DFT results

PbSnO2S [#123]
functional: rev-vdW-DF2
volume: 17.2 Å³/atom

wurtzite BP [#186]
functional: PBE
volume: 11.7 Å³/atom
experimental value: BP (F-43m): volume = 11.77 Å³/atom (diffraction)

Ru2CoAgAl4 [#166]
functional: LDA
volume: 12.9 Å³/atom

ordered AlSe0.25S0.75 [#6]
functional: PBEsol
volume: 23.5 Å³/atom

Cs2GdAgCl6 [Fm-3m]
functional: PET-OMat-S (machine-learned potential)
volume: 32.4 Å³/atom

In3P2As [Imm2]
functional: GFN1-xTB (tight binding)
volume: 27.0 Å³/atom

Mg3Sb2 [#224]
functional: r2SCAN
volume: 29.0 Å³/atom
experimental value: Mg3Sb2 (P-3m1): volume = 26.18 Å³/atom (diffraction)

ordered HfVW0.5Mo0.5 [#12]
functional: r2SCAN
volume: 17.0 Å³/atom

WO3 [P-421m], +1.5% biaxial strain in the (001) plane
functional: PET-OMAD-S (machine-learned potential)
volume: 14.1 Å³/atom
experimental value: unstrained WO3 (P21/c): volume = 13.22 Å³/atom (diffraction)

2H-WTe2 [#194], (0001)-plane biaxial strain: +1.5%
functional: rev-vdW-DF2
volume: 26.0 Å³/atom

Pd [Fm-3m]
functional: SevenNet-0 (machine-learned potential)
volume: 15.5 Å³/atom
experimental value: volume = 14.71 Å³/atom (diffraction)

InTaSe4 [#187]
functional: PBE+D3(BJ)
volume: 22.7 Å³/atom

ordered NaTa0.5Nb0.5N2 [#12]
functional: PBE
volume: 12.1 Å³/atom

B2 MgLa [Pm-3m]
functional: PET-OMat-S (machine-learned potential)
volume: 31.3 Å³/atom
experimental value: volume = 31.29 Å³/atom (diffraction)

Sn2C3Si3 [#8], +1.5% strain applied along the [001] axis
functional: PET-OMat-S (machine-learned potential)
volume: 15.7 Å³/atom

wurtzite GaN [P63mc], at 10 GPa
functional: LDA
volume: 11.0 Å³/atom
experimental value: GaN (P63mc) at ambient pressure: volume = 11.52 Å³/atom (diffraction)

LaNi2Sn2 [#139]
functional: MACE-MPA-0 (machine-learned potential)
volume: 21.3 Å³/atom

zinc-blende ZnS [F-43m], +0.5% biaxial strain in the (001) plane
functional: CHGNet 0.3.0 (machine-learned potential)
volume: 20.3 Å³/atom
experimental value: unstrained ZnS (F-43m): volume = 19.09 Å³/atom (diffraction)

ordered Sn2HgSe1.5Te1.5 [#10], P = 4 GPa
functional: r2SCAN
volume: 26.8 Å³/atom

Fe2RuPd2Ni3 [#25], (010)-plane biaxial strain: -1.5%
functional: PBE
volume: 12.6 Å³/atom

Fe3PtNi2 [#12], (001)-plane biaxial strain: +3%
functional: PET-OMat-S (machine-learned potential)
volume: 12.5 Å³/atom

trigonal Te
functional: PET-MAD-S 1.6+D3(BJ) (machine-learned potential)
volume: 34.9 Å³/atom
experimental value: volume = 34.00 Å³/atom (diffraction)

MgZr [#187]
functional: PBEsol
volume: 21.6 Å³/atom

ordered In0.5Ga0.5N [#8]
functional: GFN1-xTB (tight binding)
volume: 14.9 Å³/atom

cubic BaSnO3 [#221], (111)-plane biaxial strain: -1%
functional: rigid-ion Morse (force field)
volume: 13.8 Å³/atom
experimental value: unstrained BaSnO3 (Pm-3m): volume = 13.87 Å³/atom (diffraction)

SnSiO4 [I41md], +0.5% uniaxial strain along [001]
functional: rigid-ion Morse (force field)
volume: 10.2 Å³/atom

TiNb2N3 [#164]
functional: AM05
volume: 10.1 Å³/atom

Ti2CGe MAX phase [#194]
functional: r2SCAN
volume: 13.3 Å³/atom

MnRuO3 [R3c], -1% biaxial strain in the (0001) plane
functional: CHGNet 0.3.0 (machine-learned potential)
volume: 11.0 Å³/atom

ordered MoS0.25Se1.25Te0.5 [#156], (0001)-plane biaxial strain: +0.8%
functional: PBE+D3(BJ)
volume: 20.6 Å³/atom

stannite Cu2HgSiTe4 [I-42m]
functional: r2SCAN
volume: 28.0 Å³/atom

ordered Hf0.5Zr0.25Ti0.25O2 [#8], P = 4 GPa
functional: PBEsol
volume: 13.1 Å³/atom